First-principles data

Compound, Symmetry, Case, Theory, Volume [Å^3/atom], experiment
Mo3P4, P63/mmc, -, DFT (r2SCAN), 14.8, -
Ca3(BO3)P, P63/mmc, -, DFT (r2SCAN), 16.4, -
BeSiSb2, I-42d, -, r2SCAN+rVV10, 24.3, -
B8 baria, -, -, r2SCAN0, 20.3, -
Y2CoMnO6, P21/c, -, hybrid DFT (HSE06), 10.7, -
K4ZnO3, Cc, -, DFT (r2SCAN), 19.9, -
cubic perovskite strontium chromite, -, -, r2SCAN+U, 11.1, -
LiSn2O3(OH)3, Pmn21, -, r2SCAN+rVV10, 9.0, -
TaNi4Be, I4/mmm, -, DFT (r2SCAN), 10.9, -
Sr6Ti5O14(O2)2, P21/c, -, r2SCAN+U, 12.2, -
MgBe4O5, I-4, -, r2SCAN+rVV10, 7.7, -
Y2Zr3N4, R-3m, -, DFT (r2SCAN), 14.7, -
AgCuReCl6, P21, -, r2SCAN+rVV10, 22.2, -
MgBe3O4, Pmn21, -, hybrid DFT (HSE06), 7.9, -
TlScTeO6, P321, -, DFT (r2SCAN), 12.7, -
IrGaGe, R-3m, -, DFT (PBEsol), 17.0, -
InNbO4 (indium orthoniobate), P2/c, -, r2SCANh, 12.0, volume 11.96 Å³/atom (diffraction)
Ti2TcFe, P4/mmm, -, DFT (r2SCAN), 14.1, -
CsLiMg2Te3, P2221, -, r2SCAN+rVV10, 33.4, -
Ba2Ta7O9S, I4mm, -, DFT (r2SCAN), 14.7, -
NiPd3AuHgAl3, Amm2, -, DFT (r2SCAN), 14.8, -
Li5AlH2F6, P4332, -, PBE0, 9.6, -
FeB3, P-1, no spin, DFT (r2SCAN), 7.4, -
SrNi2In2, C2/m, -, DFT (r2SCAN), 21.4, -
Ir4GeSb3, P21/m, -, DFT (r2SCAN), 18.5, -
TlSe-type thallium indium sulfide, -, -, r2SCAN+rVV10, 25.3, TlInS2 (P63/mmc): volume 23.63 Å³/atom (diffraction)
Ni2Pd3Te5Se5, Pca21, -, r2SCAN+rVV10, 21.0, -
BaCaH4, P21/m, -, PBE0, 15.1, -
KTi5O4, P63mc, -, r2SCAN+rVV10, 12.0, -
In2(CN2)3, P312, -, DFT (r2SCAN), 14.1, -
Sr8InSn7O24, P-1, -, r2SCANh, 13.3, -
Ca4IrPd, C2/c, -, DFT (r2SCAN), 27.3, -